First-principles data

GGA-PBEsol gives Zr3TiN2(010) in #38 (slab thickness = 15.4 Å) an E_vac − E_F of 3.4 eV.

Experiment gives bulk AlH3 (R-3c) an optical gap of 3.72 eV (powder, UV-vis diffuse reflectance absorption edge). HSE06@PBE gives AlH3(010) in #58 (slab thickness = 7.4 Å) a calculated lowest direct bandgap of 4.074 eV.

In experiments on Zn0.8Mg0.2O (alloy, wurtzite, P63mc), the optical gap is 3.75 eV (film, 300 K, nominal composition, Mg fraction 0.1725 by EDX, Tauc plot of absorption). HSEsol predicts that MgZn4O5 in Cm has a calculated largest energy gap near the Fermi level of 2.725 eV and a calculated electronic gap between occupied and empty levels of 2.725 eV.

LDA predicts that corundum-type In2S3 has a modulus of rigidity (Hill average) of 26.25 GPa, a VRH-averaged elastic modulus E of 71.47 GPa, a single-crystal elastic constant C11 of 135.3 GPa, a single-crystal elastic constant C12 of 79.00 GPa, a single-crystal elastic constant C13 of 58.09 GPa and a single-crystal elastic constant C33 of 117.9 GPa.

GGA-PBEsol gives a neutral Nb vacancy (V_Nb) in NbCu2 in #227 (copper-rich, 24 atoms/cell) a defect formation energy of 2.1 eV.

WC predicts that orthorhombic Mo2C has an average DOS within approximately ±0.4 eV of the Fermi level of 0.550 states/eV per atom.

PET-OMat-S (machine-learned potential) gives neutral antisite B on the Al sublattice (B_Al) in AlBN2 in #156 (36-atom host supercell, chemical potentials taken from the elemental phases) a defect formation energy of 0.2 eV.

RPBE+D3 gives a (110) film of GaSb (about 9 Å thick, with As for the outermost Sb) a valence band maximum below the vacuum level of 4.7 eV.

GGA-PBEsol gives B8N4As3P in #160 a density of 4.381 g/cm³, an avg. NN distance r_NN of 1.703 Å, an a-axis length of 5.947 Å, a unit-cell edge length c of 14.79 Å, an average distance from P to its 4 nearest neighbors of 1.902 Å and an average distance from As to its 4 nearest neighbors of 1.959 Å.

GGA-PBEsol predicts that Ga2Al2Sb3As in #42 has a formation energy per atom of -0.2 eV per atom.

In the lab, Au (phase not stated) shows a work function of 5.1 eV (measured in UHV). GGA-PBEsol gives hcp Au(0001) (slab thickness = 12.2 Å) (remark: doubtful: the k-mesh, or the interpolation on it, may be too coarse) an E_vac − E_F of 5.4 eV.

PW91 gives ε-Cu3Sn(100) in #59 (slab thickness = 8.4 Å) an average DOS within approximately ±0.2 eV of the Fermi level of 0.313 states/eV per atom.